Simulation summary

1. In2Ga3Sc3N8 in Pm: r²SCAN cell volume per atom 13.5 Å³/atom
2. VPtSi in F-43m: GGA-PBE cell volume per atom 16.4 Å³/atom
3. CdZrN2 in R-3m: PET-MAD-S 1.6 (machine-learned potential) cell volume per atom 12.8 Å³/atom
4. InI (indium(I) iodide) in Cmcm: GGA-PBEsol cell volume per atom 34.7 Å³/atom; vs lab value: volume = 37.35 Å³/atom (diffraction)
5. LiMnVO4 in Cmcm: r²SCAN (remark: not the ground state) cell volume per atom 11.2 Å³/atom; vs lab value: volume = 11.45 Å³/atom (297 K, diffraction)
6. Li2CuMoWO8 in P1: PET-OMat-S (machine-learned potential) cell volume per atom 11.2 Å³/atom
7. RbO in Immm: GGA-PBE cell volume per atom 23.5 Å³/atom
8. ZrTiSi2 in Pmn21: PET-OMAD-S (machine-learned potential) cell volume per atom 15.9 Å³/atom
9. ordered ZnSe0.4Te0.6 in R3m: PET-MAD-S 1.6+D3(BJ) (machine-learned potential) cell volume per atom 25.7 Å³/atom
10. ordered Ge0.75Si0.25O2 in C2/m: r2SCAN+D3(BJ) cell volume per atom 8.8 Å³/atom
11. cubic perovskite cesium strontium fluoride: PET-MAD-S 1.6 (machine-learned potential) cell volume per atom 21.6 Å³/atom
12. Hf4AuCu in C2/m: PET-OMAD-S (machine-learned potential) cell volume per atom 19.1 Å³/atom
13. SrCu2Ge2 in I4/mmm: GGA-PBEsol cell volume per atom 18.1 Å³/atom
14. ordered PbSe0.5Te0.5 in P-1: r²SCAN cell volume per atom 32.1 Å³/atom
15. CrFeSb2 in P-3m1: GGA-PBEsol cell volume per atom 17.8 Å³/atom
16. PbBr2 in Cmce: rev-vdW-DF2 cell volume per atom 36.2 Å³/atom; vs lab value: PbBr2 (Pnma): volume = 30.34 Å³/atom (diffraction)